Simulation summary

## CoNiSi4 [R-3m], (10-10) biaxial strain, ε = +1%
PBE results
electronic DOS in a window of about ±0.2 eV centered on the Fermi energy: 0.183 states/eV per atom

## PtPdSi2 [Pmn21]
PBE results
heat of formation: -0.6 eV per atom

## GeBiInTe4, two-dimensional crystal, in-plane strain: +0.5%, biaxial
GLLB-SC results
calculated smallest valence-to-conduction band gap at the same k-point: 1.177 eV

## VTiSi2 [Cmmm], +3% uniaxial strain along [001]
PBEsol results
electronic DOS in a window of about ±0.2 eV centered on the Fermi energy: 0.648 states/eV per atom
Fermi-surface average of vF: 3.240 10⁵ m/s
σ (uniaxial, tension positive): 4.360 GPa

## Ta2WS6 [Cm], (001) biaxial strain, ε = +2%
PBE+D3(BJ) results
longest S bond length in the first coordination shell: 2.476 Å
out-of-plane strain ε⊥ for the (001) orientation: -0.581 %

## ordered In0.5GaAl0.5S3 [R3]
PBE results
heat of formation: -0.7 eV per atom

## hexagonal lithium antimonide, under 1.5 GPa pressure
PBEsol results
remark: without LO-TO splitting
ω_max(Γ): 450 cm^-1

## rock-salt scandium nitride, (001) biaxial strain, ε = -0.75%
PBEsol results
remark: without LO-TO splitting
ω_max(Γ): 327 cm^-1
lab value: ScN (Fm-3m): highest zone-centre phonon = 340.7 cm⁻¹ (film, spectroscopic ellipsometry)

## ordered In0.5GaAl0.5O3 [Cm], under +1.5% shear between [001] and [010]
PBE results
directionally averaged hole effective mass (harmonic mean): 3.402 m₀
energy difference ΔE with respect to the unstrained lattice: 0.291 meV per atom
shear stress component: 0.521 GPa

## Sc3YAl2N6 [Cm]
PET-OMAD-S (machine-learned potential) results
Hill shear modulus: 59.05 GPa
isotropic Young's modulus in the Voigt–Reuss–Hill (VRH) scheme: 155.9 GPa
Hill-averaged Poisson ratio: 0.320
aggregate compressional wave velocity VP: 7.529 km/s
transverse sound velocity vt of the polycrystalline aggregate: 3.875 km/s
elastic-constant Debye temperature TD: 553.3 K

## YFe3 [R-3m], (0001) biaxial strain, ε = -1%
PBEsol results
electronic DOS in a window of about ±0.4 eV centered on the Fermi energy: 1.043 states/eV per atom
spin polarisation near the Fermi level: -11.63 %
largest local spin magnetic moment μ_spin: 1.906 μ_B
energy difference ΔE with respect to the unstrained lattice: 2.082 meV per atom
average of the two in-plane principal stresses (tension taken as positive): -2.286 GPa
lab value: unstrained YFe3 (R-3m): ordered moment = 1.77 μB (polycrystal, for Fe, 2 K, mean over Fe sites)

## Al2Sc2InGa2N7 [Imm2]
LAK results
remark: doubtful: it includes the strain energy of another functional's geometry
heat of formation: -0.9 eV per atom

## indium bismuthide (InBi) [P4/nmm], +1.5% equibiaxial strain in (001), other strain components zero
PET-OMAD-S (machine-learned potential) results
energy difference ΔE with respect to the unstrained lattice: 3.989 meV per atom
average of the two in-plane principal stresses (tension taken as positive): 1.404 GPa

## TaSbSe5 [I4mm]
MACE-MPA-0 (machine-learned potential) results
frequency of the lowest Γ-point optical mode (negative values denote imaginary frequencies): -40.82 cm^-1

## TlNiSb2 [P-4m2]
vdW-DF-cx results
incompressibility: 45 GPa

## Ca2RuNbO6 [I4/m]
SevenNet-l3i5 (machine-learned potential) results
remark: without LO-TO splitting
ω_max(Γ): 752 cm^-1

## calcite-type vanadium borate, (0001) biaxial strain, ε = -1%
revPBE results
calculated bandgap energy: 0.0 eV

## ordered MgHf0.5Ti0.5O3 [Fm-3m]
SevenNet-0 (machine-learned potential) results
heat of formation: -2.6 eV per atom

## ordered In0.25Ga0.5Al0.25P [Amm2], -3% equibiaxial strain in (100), other strain components zero
HSE06@PBE results
calculated smallest valence-to-conduction band gap at the same k-point: 1.873 eV

## ordered Si0.5Ge0.5 [Pmma], +2.4% equibiaxial strain in (100), other strain components zero
GFN1-xTB (tight binding) results
remark: without LO-TO splitting
ω_max(Γ): 399 cm^-1
lab value: Si0.5Ge0.5 (diamond-type random alloy, Fd-3m): highest zone-centre phonon = 490 cm⁻¹ (film, 300 K, Raman scattering)

## Hg5S4Se [I-4m2]
PET-OMat-S (machine-learned potential) results
incompressibility: 47 GPa

## HfVN2 [P4/mmm]
PBEsol results
remark: not the ground state; doubtful: it includes the strain energy of another functional's geometry
heat of formation: -1.5 eV per atom

## SnPbS4 [I-4]
LDA results
calculated smallest valence-to-conduction band gap at the same k-point: 0.455 eV

## BaSrHfSnO6 [Pmmm], uniaxial strain ε = -0.8% along [010]
PET-OMAD-S (machine-learned potential) results
mean atomic volume: 14 Å3/atom

## Co2Pt3Ni3 [Pmmm]
MACE-MPA-0 (machine-learned potential) results
mean atomic volume: 13 Å3/atom

## GeSi2O6 [C2]
LDA results
electron effective mass m*: 0.59 m₀

## AlBN2 [Pmc21], +3% [100] uniaxial strain, lateral dimensions fixed
PBEsol results
calculated smallest valence-to-conduction band gap at the same k-point: 4.284 eV

## Li2AuSn [F-43m], +1.2% biaxial strain in the (111) plane
PBEsol results
mean atomic volume: 17 Å3/atom
lab value: unstrained Li2AuSn (F-43m): volume = 16.68 Å³/atom (diffraction)

## ordered Hf0.5Zr0.5GeO4 [I-4]
HSE06@PBE results
calculated bandgap energy: 6.1 eV

## Rb2WCl6 [Fm-3m]
rev-vdW-DF2 results
mean atomic volume: 26 Å3/atom
lab value: volume = 27.42 Å³/atom (293 K, diffraction)

## ScGe [Fm-3m]
PBE results
electronic DOS in a window of about ±0.2 eV centered on the Fermi energy: 0.887 states/eV per atom
Fermi-surface average of vF: 5.146 10⁵ m/s

## ordered Al0.5Sc0.25In0.25N [I-4m2]
PBE0 results
calculated bandgap energy: 3.9 eV